Computed values

PBE0 predicts that cubic BaZrO3 has a computed Eg (direct) of 5.695 eV. Experimentally, BaZrO3 (Pm-3m) has a smallest direct gap of 5.3 eV (cubic perovskite, Γ-Γ).
DFT (LDA) gives Sn3Si4C3Ge4 [R3m] (at 2 GPa) a density of states N(E) averaged over approximately EF ± 0.4 eV of 0.282 states/eV per atom.
rev-vdW-DF2 gives ZrCuPb [P63/mmc] a density of states N(E) averaged over approximately EF ± 0.2 eV of 0.388 states/eV per atom.
DFT-PBEsol gives Mg2TiGeO6 [R3] an incompressibility of 176 GPa.
DFT-PBEsol gives Pb2HfNbO6 [P4/mmm] (under biaxial strain of +1.5% in the (001) plane) a density of states N(E) averaged over approximately EF ± 0.2 eV of 0.373 states/eV per atom and a mean in-plane stress (negative in compression) of 5.087 GPa.
HSEsol gives SnReS3Se [P3m1] a maximum local spin moment of 2.025 μ_B.
DFT-PBEsol predicts that 4H-Ge [P63/mmc] has an atomic volume of 23 Å³/atom. Experiment gives Ge (Fd-3m) a volume of 22.63 Å³/atom (diffraction).
DFT-PBEsol gives SnHfSe4 [Cmmm] a heat of formation of -0.7 eV per atom.
DFT-PBE predicts that W2MoO9 [Cmmm] has a computed bandgap of 0.2 eV.
SevenNet-0 (machine-learned potential) predicts that BAlAsSb [Pm] has a Hill shear modulus of 27.31 GPa and a modulus of elasticity (Hill average) of 72.34 GPa.
DFT-PBEsol gives MnAu [Pm-3m] (remark: not the ground state) a total magnetic moment per atom of 2.0 μ_B/atom.
DFT-PBEsol gives Ti2CoCu [P4/mmm] (remark: without LO-TO splitting) a highest-frequency Γ mode without LO–TO splitting of 308 1/cm.
DFT (r2SCAN) gives ordered Ta0.5Nb0.5C [R-3m] an atomic volume of 11 Å³/atom.
GFN1-xTB (tight binding) predicts that In5P3As2 [Cm] has an atomic volume of 27 Å³/atom.
TPSS gives Cs2ZrBr3I3 [R3m] (ε_biax = +3% in the (0001) plane, all other strains zero) a computed Eg (direct) of 2.298 eV.
r²SCAN+D4 predicts that In2GaPAs2 [Cm] (under biaxial strain of -1% in the (001) plane) has a computed bandgap of 0.7 eV.
DFT (r2SCAN) gives Ni2Ge [P63/mmc] (pressurized to 20 GPa) an a-axis length of 3.884 Å, a c-axis lattice parameter of 4.864 Å, a volumetric mass density of 9.928 g/cc, an average nearest-neighbor distance ⟨dNN⟩ of 2.306 Å, a smallest first-neighbour distance of nickel of 2.243 Å and a distance from Ni to its farthest first-shell neighbor of 2.551 Å. When Ni2Ge (NiAs type, P63/mmc) at ambient pressure is measured, a = 3.95, c = 5.04 Å (composition may deviate from nominal).
PET-OMat-S (machine-learned potential) predicts that Fe2Mn [I4/mmm] (-3% uniaxial strain along [110]) has an atomic volume of 11 Å³/atom.
DFT (LDA) predicts that SiGe5 [I-4m2] has a computed Eg (direct) of 0.514 eV.
WC gives antiperovskite Ca3PbO an incompressibility of 57 GPa.
DFT-PBE gives CuZnO2 [P-6m2] an atomic volume of 11 Å³/atom.
Stillinger-Weber (force field) gives Zn2Cd4SeTe5 [Pmm2] (under biaxial strain of +2.4% in the (010) plane) an atomic volume of 32 Å³/atom.
optB88-vdW gives ordered In0.5Ga0.5S [P-6m2] an electron effective mass of 0.14 mₑ.
DFT-PBE predicts that Mo3CrN4 [P-6m2] (P3m1-ordered, unlike-pair fraction 6%) has a computed bandgap of 0.0 eV.
PW91 predicts that Au3Ag3Sb2 [P-6m2] has a density of states N(E) averaged over approximately EF ± 0.2 eV of 0.285 states/eV per atom.
AM05 gives NbCrP8 [C2] a heat of formation of -0.4 eV per atom.
rigid-ion Morse (force field) predicts that Ba2ZrTiO6 [Fm-3m] (ε_[110] = -1%, uniaxial) has an atomic volume of 14 Å³/atom.
PET-OMAD-S+D3(BJ) (machine-learned potential) predicts that B5P2As2Sb [I-4m2] has an incompressibility of 142 GPa.
HSE06@PBE predicts that ordered ZrS0.5Se1.5 [P-3m1] has a computed bandgap of 0.9 eV.
DFT (LDA) gives cubic SrTiO3 [Pm-3m] an atomic volume of 11 Å³/atom. In experiments on it, the volume is 11.91 Å³/atom (diffraction).
GW (G0W0 from PBE) predicts that Hf2PdPtGeSi [Pmm2] has a computed Eg (direct) of 1.196 eV.
DFT-PBE gives ordered Ge1.5Si1.5N4 [C2] (remark: doubtful) a mh* (harmonic average over directions) of 1.385 mₑ.